Computed values

Formula & Space group & System & Functional & Remark & Result & measured \\
\hline
R-phase BiFeO$_3$ & - & - & PBEsol+SOC & - & largest local magnetic moment (spin contribution) 3.638 μB; maximum on-site orbital magnetic moment (absolute value) 0.025 μB & ordered moment = 3.9 μB (for Fe, give or take 0.2, including the spin that spreads onto neighbouring oxygen, at 5 K, by inelastic neutron scattering, on a single crystal) \\
trigonal LaMnSbO$_6$ & P312 & (10-10) biaxial strain, ε$_∥$ = -3%, ε$_⊥$ = 0 & r2SCAN meta-GGA & - & largest local magnetic moment (spin contribution) 2.596 μB; strain energy per atom 26.13 meV atom⁻¹; average in-plane normal stress (+ tensile, − compressive) -11.22 GPa & - \\
Sr2LaFeO6 & Fm-3m & on the lattice of Ba2LaFeO6 & EV93 & - & largest local magnetic moment (spin contribution) 2.523 μB & - \\
rhombohedral NaLi$_2$MoF$_6$ & R-3 & -1.5% axial strain in the [0001] direction & HSE06 hybrid DFT & - & largest local magnetic moment (spin contribution) 2.004 μB; strain energy per atom 0.640 meV atom⁻¹; stress along the uniaxial loading direction (positive for tension) -1.103 GPa & - \\
hexagonal MnNbAl & P6$_3$/mmc & in the TiNbAl lattice & PBEsol+SOC & - & largest local magnetic moment (spin contribution) 2.920 μB; maximum on-site orbital magnetic moment (absolute value) 0.032 μB & - \\
trigonal SrMoF$_6$ & P312 & - & r2SCAN meta-GGA & - & largest local magnetic moment (spin contribution) 1.282 μB & - \\
SrCuBr4 & I4/mcm & - & HSE06 hybrid DFT & - & largest local magnetic moment (spin contribution) 0.559 μB & - \\
monoclinic Na$_3$EuBi$_2$S$_6$ & C2/m & - & HSE06 hybrid DFT & - & largest local magnetic moment (spin contribution) 6.127 μB; enthalpy of mixing ΔH$_{mix}$ from the R-3m end members NaEuS$_2$ and NaBiS$_2$ -1.873 meV atom⁻¹ & - \\
Fr2MnI4Cl2 & I4/mmm & - & HSE06 hybrid DFT & - & largest local magnetic moment (spin contribution) 3.757 μB & - \\
rhombohedral NiSiO$_3$ & R-3 & in the NiGeO$_3$ lattice & r2SCAN meta-GGA & - & largest local magnetic moment (spin contribution) 1.699 μB & - \\
MgCr2SnO6 & R3 & on the lattice of MnCr2SnO6 & AM05 & - & largest local magnetic moment (spin contribution) 2.898 μB & - \\
CaMnSe2O8 & C2/m & - & LDA+U & - & largest local magnetic moment (spin contribution) 4.509 μB & - \\
NiV2O6 & C2/m & - & PBEsol+U+SOC & - & largest local magnetic moment (spin contribution) 1.730 μB; maximum on-site orbital magnetic moment (absolute value) 0.172 μB & - \\
monoclinic Mn$_4$S$_3$Se & Cm & in the Cd$_4$S$_3$Se lattice & DFT-LDA & - & largest local magnetic moment (spin contribution) 4.372 μB & - \\
spinel MgV2O4 & Fd-3m & +1.6% uniaxial strain along [001] & HSE06 hybrid DFT & not the ground state & largest local magnetic moment (spin contribution) 1.864 μB & MgV2O4 (Fd-3m): ordered moment = 0.47 μB (for V, the component along c, at a low temperature, by neutron diffraction, on a single crystal) \\
rhombohedral NiCd$_2$Zn$_3$O$_6$ & R3 & - & HISS & - & largest local magnetic moment (spin contribution) 1.714 μB & - \\